DFT results

Compound; Space group; Functional; Remark; Result; experiment
cubic Laves phase Pt2La; -; PET-OMAD-S (machine-learned potential); -; cell volume per atom 20 Å³/atom; volume = 19.58 Å³/atom (diffraction)
InGaNSb; R3m; PET-OMat-S (machine-learned potential); without LO-TO splitting; highest-frequency Γ mode without LO–TO splitting 506 cm⁻¹; -
BaPdO2; P4/mmm; r²SCAN; doubtful; DOS within ~0.2 eV of E_F 0.416 states/eV per atom; -
SnReS4; P-6m2; GGA-PBEsol; -; DOS within ~0.2 eV of E_F 0.389 states/eV per atom; -